DFT results

Q: What does CHGNet 0.3.0 (machine-learned potential) give for Ti<sub>5</sub>Si<sub>3</sub>C (P6<sub>3</sub>/mcm, no. 193)?
A: The V/N is 14 Å^3/atom.

Q: What does GGA-PBE give for defect chalcopyrite Ga<sub>2</sub>CdSe<sub>4</sub>?
A: The V/N is 27 Å^3/atom.
Experiment gives it a volume of 25.28 Å³/atom (diffraction).

Q: What does PET-OMat-S (machine-learned potential) give for Ti<sub>3</sub>PbSr<sub>2</sub>O<sub>9</sub> (P4/mmm, no. 123) (at 8 GPa)?
A: The V/N is 12 Å^3/atom.

Q: What does PET-OMAD-S+D3(BJ) (machine-learned potential) give for Mo<sub>2</sub>SSe<sub>2</sub>Te (P3m1, no. 156) (at 2 GPa) (remark: without LO-TO splitting)?
A: The maximum zone-center phonon frequency (no LO-TO splitting) is 428 1/cm.

Task: estimate the GGA-PBEsol result for TiN (P6<sub>3</sub>/mmc, no. 194) (remark: without LO-TO splitting).
Answer: maximum zone-center phonon frequency (no LO-TO splitting) 715 1/cm

Q: What does rSCAN give for Al2PAs (R3m)?
A: The V/N is 22 Å^3/atom.

Task: estimate the HSE06@PBE result for a sheet of HfSSe (+1% biaxial strain in its plane).
Answer: theoretical bandgap energy 1.7 eV

Q: What does r²SCAN give for AlGa<sub>4</sub>In<sub>2</sub>P<sub>7</sub> (Imm2, no. 44) (remark: doubtful: it includes the strain energy of another functional's geometry)?
A: The formation enthalpy is -0.5 eV per atom.